DFT results

Crystal & Symmetry & Case & Method & Cell volume per atom [Å3/atom] & measured \\
\hline
IrCu3 & I4/mmm & - & SOGGA & 12.0 & - \\
Ba$_{2}$Cd$_{2}$Cu$_{4}$ZnHg & C222, no. 21 & - & r²SCAN & 22.4 & - \\
TiMnRhSn & F-43m, no. 216 & - & GGA-PBEsol & 14.4 & - \\
tetragonal potassium azide & - & - & GGA-PBEsol & 16.2 & volume 16.62 Å³/atom (diffraction) \\
CuAu-I-type IrMn & - & +0.75% uniaxial strain along [001] & SevenNet-l3i5 (machine-learned potential) & 13.0 & unstrained IrMn (P4/mmm): volume 13.53 Å³/atom (diffraction) \\
Nb$_{2}$CN & Pmma, no. 51 & - & r²SCAN & 10.9 & - \\
Mn$_{2}$Co$_{3}$Al & Cmmm, no. 65 & - & GGA-PBEsol & 11.1 & - \\
MgZn$_{2}$O$_{3}$ & P3m1, no. 156 & at 15 GPa & SCAN+rVV10 & 10.8 & - \\
HfIrRhSn & I-4m2 & - & PET-OMAD-S (machine-learned potential) & 16.5 & - \\
lutetium orthotantalate & P2/c, no. 13 & - & r²SCAN & 11.9 & volume 11.92 Å³/atom (diffraction) \\
argentous oxide & Cmcm, no. 63 & - & HSEsol & 15.5 & Ag2O (Pn-3m): volume 17.50 Å³/atom (diffraction) \\
Ge$_{4}$SnSSe$_{4}$ & R3m, no. 160 & - & MACE-MPA-0 (machine-learned potential) & 23.9 & - \\
AlBiO$_{4}$ & Cmmm, no. 65 & - & SevenNet-l3i5 (machine-learned potential) & 11.7 & - \\
InAl3P2As2 & R3m & +2% biaxial strain in the (0001) plane & r2SCAN-L & 23.6 & - \\
SrHfF$_{6}$ & Fm-3m, no. 225 & started as R-3 & GGA-PBEsol & 21.4 & SrHfF6 (P21/c): volume 15.94 Å³/atom (293 K, diffraction) \\
ordered Si$_{0.5}$Sn$_{0.5}$ & P3m1, no. 156 & -1.2% biaxial strain in the (10-10) plane & SevenNet-0 (machine-learned potential) & 27.0 & - \\
Fe5Ge & Cmmm & - & HSE & 12.8 & - \\
RuPt & P4/mmm, no. 123 & - & PET-OMAD-S (machine-learned potential) & 14.1 & - \\
Ta$_{4}$AuSiC$_{2}$ & P-6m2, no. 187 & - & LDA & 13.9 & - \\
In$_{4}$S$_{4}$TeSe & Imm2, no. 44 & - & HSE & 32.1 & - \\
WTaGe$_{2}$Si$_{2}$ & Amm2, no. 38 & - & r2SCAN+SOC & 14.7 & - \\
YZrSb$_{2}$ & R-3m, no. 166 & - & GGA-PBEsol & 26.1 & - \\
KNaBa$_{2}$Br$_{6}$ & R3, no. 146 & +0.75% biaxial strain in the (0001) plane & GGA-PBEsol & 38.5 & - \\
magnesium metastannate & R32, no. 155 & - & r²SCAN & 11.2 & - \\
SrRuZn & P-6m2, no. 187 & - & AM05 & 22.0 & - \\
Cu2GaBS4 & I-4 & +4.5% uniaxial strain along [100] & LC-ωPBE & 16.2 & - \\
AlB$_{3}$P$_{2}$As$_{2}$ & P3m1, no. 156 & - & GGA-PBEsol & 14.4 & - \\
In$_{2}$Ga$_{2}$Se$_{3}$Te & Cm, no. 8 & +1% biaxial strain in the (100) plane & rVV10 & 30.0 & - \\
Ba$_{2}$AuSi & R3m, no. 160 & - & PET-OMAD-S (machine-learned potential) & 38.2 & - \\
Pt$_{3}$Hg$_{2}$ & P-3m1, no. 164 & - & SevenNet-l3i5 (machine-learned potential) & 17.9 & - \\
Ta$_{2}$Li & P2$_{1}$/m, no. 11 & at 20 GPa & LDA & 14.2 & - \\
LaFe$_{2}$Ge$_{2}$ & I4/mmm, no. 139 & - & MACE-MPA-0 (machine-learned potential) & 17.7 & - \\